DFT results

With r2SCAN+D3(BJ)-ATM, we obtain for a (100) slab of Sc2AgGa2 intermetallic (space group No. 127) (13.4 Å thick) a density of states within about 0.2 eV of the Fermi level of 0.772 states/eV per atom.

With MACE-MPA-0 (machine-learned potential), we obtain for La3GaO (lanthanum gallium oxide) (space group No. 12) a shear modulus (Hill average) of 14.21 GPa, a Young's modulus (Hill average) of 36.38 GPa, a Poisson's ratio (Hill average) of 0.280, a longitudinal speed of sound in a polycrystal of 2.862 km/s, a transverse speed of sound in a polycrystal of 1.582 km/s and an elastic Debye temperature of 170.1 K.

Calculations on RuB2 (space group Pmmn) with MACE-MPA-0 (machine-learned potential) yield a bulk modulus of 302 GPa. As measured, it has a bulk modulus of 281 GPa (X-ray diffraction under pressure).

Calculations on the (001) surface of NaCdAs (space group Pnma) (16.0 Å film) with HSE yield an electron affinity of 3.04 eV.

With r²SCAN, we obtain for C (space group No. 227) a shear modulus (Hill average) of 547.5 GPa, a Young's modulus (Hill average) of 1169 GPa, an elastic constant C11 of 1108 GPa, an elastic constant C12 of 121.6 GPa, an elastic constant C44 of 586.8 GPa and a Poisson's ratio (Hill average) of 0.068. Measurements on it find a shear modulus of 533 GPa (diamond, polycrystal, 298 K), a Young's modulus of 1141 GPa (diamond, indenter tip), a C11 of 1076 GPa (diamond, single crystal, 298 K, adiabatic), a C12 of 125 GPa (diamond, single crystal, 298 K, adiabatic), a C44 of 576 GPa (diamond, single crystal, 298 K, adiabatic) and a Poisson's ratio of 0.069 (diamond).

With GAM, we obtain for Ag7In2Sn intermetallic (space group No. 8) (remark: doubtful) an energy of mixing from Ag7Sn3 and Ag7In3 in the C2/m structure of -2.191 meV/atom.

With revTPSS, we obtain for a Pt_Bi center (site 2 of 2) in beta-BiTaO4 (1-in-4 replacement) a net spin moment of the cell of 1 μB and a largest spin moment on one atom of 0.491 μB.

With PET-OMat-S (machine-learned potential), we obtain for a W_Sb center (site 2 of 2) in In4Sb3Se (space group No. 121) (1-in-12 replacement) a substitution energy of 4.77 eV.